r2SCAN predicts that PbSiSb2 [#156] (at the lattice parameters of PbSiBi2) has a density of states within about 0.2 eV of the Fermi energy of 0.267 states/eV per atom and an avg. Fermi velocity vF of 7.476 10⁵ m/s.

PBE+SOC predicts that Pt2GeSi [#11] has a density of states within about 0.2 eV of the Fermi energy of 0.253 states/eV per atom.

GFN1-xTB (tight binding) predicts that GaAl2PAs2 [#119] has a lowest optical phonon frequency at Γ (imaginary shown as negative) of 64.59 1/cm.

PBE+U predicts that EuRuSi [Pnma] has a mean atomic volume of 19 A^3/atom.

r2SCAN gives θ-Al2Cu [I4/mcm] (+3% biaxial strain in the (001) plane) (remark: doubtful: the k-mesh, or the interpolation on it, may be too coarse) a density of states within about 0.2 eV of the Fermi energy of 0.304 states/eV per atom.

PBE+D3(BJ) predicts that In4BP5 [Cm] has a me* of 0.31 m_e.

PBE gives GaTaCGe [#156] a ρ of 7.955 g/cm^3, an average nearest-neighbor distance of 2.219 Å, a lattice constant a of 3.348 Å, a c lattice constant of 14.42 Å and an average first-shell bond length around the Ta site of 2.052 Å.

PBE predicts that a two-dimensional crystal of In4TeS3 (+2% in-plane biaxial strain) has an average nearest-neighbor distance of 2.614 Å, a thickness d from the bottommost to the topmost atom of 3.442 Å, a shortest bond length from S to its first coordination sphere of 2.558 Å and a maximum first-shell bond length around sulfur of 2.606 Å.

GFN1-xTB (tight binding) predicts that GaP [#194] (remark: doubtful: it relaxed to a cell whose proportions differ from the given one's by over 8%) has a mean atomic volume of 31 A^3/atom. As measured, GaP (F-43m) has a volume of 20.24 Å³/atom (diffraction).

PBE predicts that YScIn2N4 [I4/mmm] has a lattice constant a of 4.727 Å, a c lattice constant of 9.436 Å, a ρ of 6.608 g/cm^3, an average nearest-neighbor distance of 2.325 Å, a shortest bond length from Sc to its first coordination sphere of 2.268 Å and a maximum first-shell bond length around scandium of 2.364 Å.

rVV10 gives a two-dimensional crystal of Hf2S3Se an electron affinity (EA) of 5.2 eV.

PBEsol gives MgCd2CoO4 [#160] (remark: not the ground state) an E_form of -1.3 eV per atom.

PBE predicts that AlBN2 [P3m1] (-0.8% biaxial strain in the (0001) plane) has an energy difference ΔE with respect to the unstrained lattice of 1.800 meV atom⁻¹ and a mean in-plane normal stress in the tension-positive convention of -4.411 GPa.

PET-MAD-S 1.6 (machine-learned potential) gives CuSe [#216] a relative energy vs. the P63/mmc polymorph of -18.32 meV atom⁻¹.

PW91 predicts that LuScTa2O8 [#8] (uniaxially strained by -1% along [100]) has a mean atomic volume of 14 A^3/atom.

PBEsol gives Ta4BC [#97] (applied [001]–[100] shear of +6.75%) a density of states within about 0.2 eV of the Fermi energy of 0.504 states/eV per atom, an energy difference ΔE with respect to the unstrained lattice of 30.71 meV atom⁻¹ and a tangential stress of 11.07 GPa.